{"formula": "Co2PdPt", "sg": "No. 47", "xc": "WC", "magnetization M [Bohr magnetons per atom]": 1.13}
{"formula": "AlCo", "sg": "No. 166", "case": "opposite spins on successive (10-11) layers", "xc": "PBEsol", "magnetization M [Bohr magnetons per atom]": 0.00}
{"formula": "VHfO4", "sg": "No. 4", "case": "+2% (010) biaxial strain", "xc": "PBE", "magnetization M [Bohr magnetons per atom]": 0.17}
{"formula": "ZnNiCo2", "sg": "No. 123", "xc": "PBE", "magnetization M [Bohr magnetons per atom]": 0.90}
{"formula": "VCl3", "sg": "No. 148", "xc": "PBE0", "remark": "not the ground state", "magnetization M [Bohr magnetons per atom]": 0.03}
{"formula": "Co3Mn", "sg": "No. 123", "case": "+1% (001) biaxial strain", "xc": "PBEsol", "magnetization M [Bohr magnetons per atom]": 2.08, "measured": "unstrained Co0.75Mn0.25 (alloy, Fm-3m): saturation moment per atom 0.5 μB (magnetisation)"}
{"formula": "ZnFe5O8", "sg": "No. 216", "case": "-2.4% uniaxial deformation along [110]", "xc": "PBE", "magnetization M [Bohr magnetons per atom]": 1.00, "measured": "unstrained Zn0.5Fe2.5O4 (alloy, spinel, Fd-3m): saturation moment per atom 0.829 μB"}
{"formula": "MnBr2", "sg": "No. 12", "xc": "MS2", "magnetization M [Bohr magnetons per atom]": 0.00}
{"formula": "NiCoFe2", "sg": "No. 10", "xc": "PBE", "magnetization M [Bohr magnetons per atom]": 1.84}
{"formula": "ordered Hf0.25Zr0.25Ti0.5Cr2", "sg": "No. 156", "case": "in the unit cell of HfZrTi2W8", "xc": "PBEsol", "remark": "doubtful", "magnetization M [Bohr magnetons per atom]": 0.05}
{"formula": "cubic Fe3O4", "case": "+2.4% uniaxial deformation along [111]", "xc": "PBE", "remark": "not the ground state", "magnetization M [Bohr magnetons per atom]": 1.95, "measured": "unstrained Fe3O4 (inverse spinel, Fd-3m): saturation moment per atom 0.586 μB (low temperature)"}
{"formula": "CsCl-type CoSi", "xc": "PBE", "magnetization M [Bohr magnetons per atom]": 0.31}
{"formula": "NiCdMgO3", "sg": "No. 36", "case": "in the unit cell of MgCdZnO3", "xc": "WC", "magnetization M [Bohr magnetons per atom]": 0.34}
{"formula": "BiTb2O2", "sg": "No. 139", "case": "+1.5% (100) biaxial strain", "xc": "PBE", "magnetization M [Bohr magnetons per atom]": 2.37}
{"formula": "ScRuBi2O6", "sg": "No. 123", "xc": "PBE", "magnetization M [Bohr magnetons per atom]": 0.12}
{"formula": "L12 FePd3", "case": "+2.4% biaxial strain in (001), no Poisson relaxation", "xc": "PBE", "magnetization M [Bohr magnetons per atom]": 1.08, "measured": "unstrained FePd3 (Pm-3m): saturation moment per atom 1.147 μB (experimental moment per unit cell)"}
{"formula": "Ba2SrIrO6", "sg": "Fm-3m", "xc": "AM05", "remark": "not the ground state", "magnetization M [Bohr magnetons per atom]": 0.27}
{"formula": "Ni3CoB2", "sg": "No. 42", "case": "+1.5% uniaxial deformation along [001]", "xc": "PBE", "magnetization M [Bohr magnetons per atom]": 0.14}
{"formula": "CaFeOS", "sg": "Cmc21", "case": "at 2 GPa", "xc": "PBE", "magnetization M [Bohr magnetons per atom]": 0.00}
{"formula": "NbHf4CrN6", "sg": "No. 164", "case": "+2.4% uniaxial deformation along [0001]", "xc": "HSEsol", "magnetization M [Bohr magnetons per atom]": 0.17}
{"formula": "MnAs", "sg": "No. 194", "xc": "r²SCAN", "magnetization M [Bohr magnetons per atom]": 1.85, "measured": "saturation moment per atom 1.8 μB (polycrystal, 2 K, SQUID magnetometry)"}
{"formula": "NiCo2Fe", "sg": "No. 123", "xc": "LDA", "magnetization M [Bohr magnetons per atom]": 1.58}
{"formula": "Pt2Co2Fe", "sg": "No. 139", "case": "in the unit cell of FeCo2Ni2", "xc": "RPBE", "magnetization M [Bohr magnetons per atom]": 1.21}
{"formula": "In2V3O8", "sg": "No. 100", "xc": "r²SCAN", "magnetization M [Bohr magnetons per atom]": 0.08}